ordered Mo0.5W0.5S2 (C2/m), (100) in-plane biaxial strain of -1% by GFN1-xTB (tight binding) (remark: doubtful) -> hole conductivity effective mass (directional harmonic mean) 1.150 m₀
α-Li2O, (110) in-plane biaxial strain of +1.2% by HSE06+D3(BJ) -> computed electronic band gap 6.56 eV; vs experiment: unstrained Li2O (Fm-3m): band gap 8.0 eV (single crystal)
ceria (CeO2) (Fm-3m), (111) in-plane biaxial strain of +2% by DFT (PBEsol) (remark: without LO-TO splitting) -> highest-frequency Γ mode without LO–TO splitting 425 cm-1; vs experiment: unstrained CeO2 (cubic fluorite, Fm-3m): highest zone-centre phonon 464 cm⁻¹ (ceramic, 300 K, Raman scattering)
LuScO3 (C2/m) by DFT (PBE) (remark: doubtful) -> average electron effective mass 1.87 m₀
Pt3Co5Si8 (Cm) by MACE-MPA-0 (machine-learned potential) -> atomic volume 13.1 Å^3/atom
ordered Sr0.5Ba0.5HfO3 (Fm-3m) by DFT (PBEsol) -> bulk modulus 176 GPa
Ca2CuSbO4 (P4/mmm) by DFT (PBEsol) -> mean density of states in a window of roughly ±0.2 eV centred on EF 0.220 states/eV per atom
corundum-type In2S3, (11-20) in-plane biaxial strain of +3% by DFT (PBEsol) -> unit-cell parameter a 6.667 Å, c 18.11 Å, ρ 4.804 g/cm^3, average nearest-neighbor distance 2.559 Å, minimum distance from S to its nearest neighbors 2.546 Å, maximum distance from S to its first-shell neighbors 2.758 Å; vs experiment: unstrained In2S3 (I41/amd): density 4.63 g/cm³; unstrained In2S3 (R-3c): a = 6.561, c = 17.57 Å (diffraction)
B2 VRu (Pm-3m) by vdW-DF-cx -> mean density of states in a window of roughly ±0.2 eV centred on EF 1.577 states/eV per atom, mean carrier speed at the Fermi energy 3.055 10⁵ m/s, isotropic shear modulus μ (Hill approximation) 77.56 GPa, VRH-averaged elastic modulus E 212.3 GPa, elastic stiffness c11 333.7 GPa, elastic stiffness c12 237.8 GPa
Cd2HgS2Se (P3m1) by DFT (PBE) -> elastic stiffness c44 13.48 GPa, Hill-averaged Poisson ratio 0.355, polycrystalline longitudinal sound velocity 3.510 km/s, shear sound speed (polycrystalline) 1.662 km/s, elastic Debye temperature θD 184.2 K
ordered SnS0.5Se0.5 (R-3m), (11-20) in-plane biaxial strain of -0.5% by DFT (PBE) -> elastic strain energy 0.442 meV atom⁻¹, average in-plane normal stress (+ tensile, − compressive) -0.522 GPa
Pb2BiTaO6 (Amm2) by DFT (PBEsol) -> unit-cell parameter a 8.067 Å, unit-cell edge length b 6.330 Å, c 6.517 Å, ρ 8.985 g/cm^3, average nearest-neighbor distance 2.068 Å, minimum distance from Ta to its nearest neighbors 1.849 Å
AlB3N4 (R3m), P = 3 GPa by DFT (PBE) -> unit-cell parameter a 2.702 Å, c 26.65 Å, ρ 3.413 g/cm^3, average nearest-neighbor distance 1.579 Å
ZnMn2Te3 (P-3m1) by DFT (r2SCAN) -> net spin moment 0.00 Bohr magnetons per atom
Mn2CoNi (Pmmm), (001) in-plane biaxial strain of -1% by AM05 -> mean density of states in a window of roughly ±0.4 eV centred on EF 1.286 states/eV per atom, maximum local spin moment 2.085 Bohr magnetons
ScYAl2O6 (P-3m1), (11-20) in-plane biaxial strain of +1.6% by B3LYP -> computed electronic band gap 6.04 eV